1. ordered InGa0.5Al0.5O3 in R3, rhombohedral, [1-100], [0001] shear strain component = +0.75%: GGA-PBE mean distance to the nearest neighbour 1.974 Å, shortest distance from O to its first shell of neighbours 1.902 Å, longest distance from O to its first shell of neighbours 2.296 Å
2. Co3Ni4Cu3 in P3m1, trigonal: AM05 density of states within about 0.2 eV of the Fermi level 0.964 states/eV per atom, spin polarisation near the Fermi level -57.72 %, largest spin moment on one atom 1.724 μB
3. ordered Ta0.5Nb0.5VN2 in Pm, monoclinic, +0.75% strain applied along the [100] axis: PET-OMat-S (machine-learned potential) volume 10 Å³/atom
4. AuInSn in F-43m: r²SCAN volume 24 Å³/atom
5. Co3GeSnS2 in R-3m, rhombohedral, (0001) in-plane biaxial strain of -1%: GGA-PBEsol lattice constant a 5.064 Å, lattice constant c 13.07 Å, density 7.420 g/cm³, mean distance to the nearest neighbour 2.267 Å, shortest distance from Co to its first shell of neighbours 2.143 Å, longest distance from Co to its first shell of neighbours 2.143 Å
6. TaNbO5 in P21/m, +1.5% biaxial strain in the (001) plane: GGA-PBE volume 14 Å³/atom
7. MoV3O8 in C2/m, monoclinic, (001) in-plane biaxial strain of -1.5%: r²SCAN density of states within about 0.4 eV of the Fermi level 0.397 states/eV per atom, spin polarisation near the Fermi level 91.99 %, largest spin moment on one atom 1.182 μB, energy relative to the unstrained cell 4.342 meV/atom, mean in-plane stress, positive in tension -4.454 GPa
8. ordered MgSe0.2Te0.8 in R3m, rhombohedral: MACE-MPA-0 (machine-learned potential) volume 33 Å³/atom
9. In5GaSe5S in P3m1, trigonal: HSE06@PBE calculated smallest direct gap 0.833 eV
10. defect chalcopyrite HgIn2Se4, (001) in-plane biaxial strain of +1.5%: r²SCAN calculated band gap 1.1 eV; vs experiment: unstrained HgIn2Se4 (I-4): band gap 1.58 eV (experimental column of Table 2)
11. MgSn2ZnO4 in Pm: MACE-MPA-0 (machine-learned potential) (remark: without LO-TO splitting) highest zone-center phonon frequency 545 cm-1
12. hexagonal LiZnSb in P6_3mc, hexagonal: HSE06+D3(BJ) calculated band gap 1.0 eV
13. ZrN in P63/mmc, +2.25% biaxial strain in the (10-10) plane: GGA-PBE (remark: doubtful) mean Fermi velocity 4.476 10⁵ m/s
14. Mo2Ti2CN3 in R3m: PET-OMAD-S (machine-learned potential) elastic constant C44 184.3 GPa, Poisson's ratio (Hill average) 0.294, longitudinal speed of sound in a polycrystal 7.975 km/s, transverse speed of sound in a polycrystal 4.311 km/s, elastic Debye temperature 671.7 K
15. Fe2CoNi in P2/m, monoclinic: EAM (force field) (remark: without LO-TO splitting) highest zone-center phonon frequency 314 cm-1
16. ZrSnS4 in Cmmm, orthorhombic: PET-OMat-S (machine-learned potential) formation energy -0.8 eV/atom
17. ordered Ba0.5Sr0.5TiO3 in P4mm, tetragonal, +1.6% strain applied along the [110] axis: PET-MAD-S 1.6+D3(BJ) (machine-learned potential) volume 12 Å³/atom
18. FeRuNi2 in Fm-3m, cubic: LDA (remark: not the ground state; doubtful) volume 11 Å³/atom
19. MgNi2O3 in P-3m1, trigonal: PET-OMat-S (machine-learned potential) (remark: without LO-TO splitting) highest zone-center phonon frequency 573 cm-1
20. NiWO4 in P2/c, monoclinic, -1.2% strain applied along the [001] axis: PET-OMat-S (machine-learned potential) volume 11 Å³/atom; vs experiment: unstrained NiWO4 (P2/c): volume 10.65 Å³/atom (diffraction)
21. clinoenstatite (MgSiO3): r²SCAN+rVV10 mean electron effective mass 0.43 m_e
22. GaB2As3 in Imm2, +1% biaxial strain in the (001) plane: PET-OMat-S (machine-learned potential) lowest optical phonon at the zone centre (negative if imaginary) 105.1 cm⁻¹
23. kesterite Cu2HgSnS4: WC volume 21 Å³/atom
24. LaBiGa2O6 in R32, rhombohedral: GGA-PBE volume 12 Å³/atom